{"formula": "TiO2", "sg": "Pnma", "case": "-1.5% biaxial strain in the (001) plane", "xc": "GFN1-xTB (tight binding)", "remark": "doubtful: it relaxed to a cell whose proportions differ from the given one's by over 8%", "volume [Å³/atom]": 14.7, "experimental value": "unstrained TiO2 (P42/mnm): volume 10.41 Å³/atom (diffraction)"}
{"formula": "orthorhombic TiVSi₄", "sg": "#22", "xc": "PBE", "volume [Å³/atom]": 13.4}
{"formula": "tetragonal SnZnO₂", "sg": "#99", "case": "pressurized to 6 GPa", "xc": "rVV10", "volume [Å³/atom]": 14.8}
{"formula": "trigonal Cu₂InAlSe₄", "sg": "#164", "case": "uniaxially strained by +0.75% along [112̄0]", "xc": "PET-MAD-S 1.6 (machine-learned potential)", "volume [Å³/atom]": 24.1}
{"formula": "AlSbO4", "sg": "P3121", "case": "+3% biaxial strain in the (0001) plane", "xc": "PBE", "volume [Å³/atom]": 17.2}
{"formula": "Ge2ZrHfO6", "sg": "Pmm2", "xc": "PBEsol", "volume [Å³/atom]": 13.6}
{"formula": "orthorhombic MgZnSeTe", "sg": "#25", "case": "under biaxial strain of +0.5% in the (001) plane", "xc": "WC", "volume [Å³/atom]": 28.2}
{"formula": "tetragonal NaScHf₂O₆", "sg": "#121", "case": "pressurized to 8 GPa", "xc": "CHGNet 0.3.0 (machine-learned potential)", "volume [Å³/atom]": 12.0}
{"formula": "NaVSe2", "sg": "R-3m", "xc": "PET-OMat-S (machine-learned potential)", "volume [Å³/atom]": 21.2}
{"formula": "B2 VFe", "xc": "LDA", "volume [Å³/atom]": 11.1, "experimental value": "volume 12.32 Å³/atom (diffraction)"}
{"formula": "zincblende cadmium telluride", "sg": "#216", "case": "under biaxial strain of -1.5% in the (001) plane", "xc": "LDA", "volume [Å³/atom]": 33.2, "experimental value": "unstrained CdTe (F-43m): volume 34.01 Å³/atom (diffraction)"}
{"formula": "monoclinic Hf₂P₃I₃", "sg": "#6", "case": "under biaxial strain of +1% in the (001) plane", "xc": "rev-vdW-DF2", "volume [Å³/atom]": 30.8}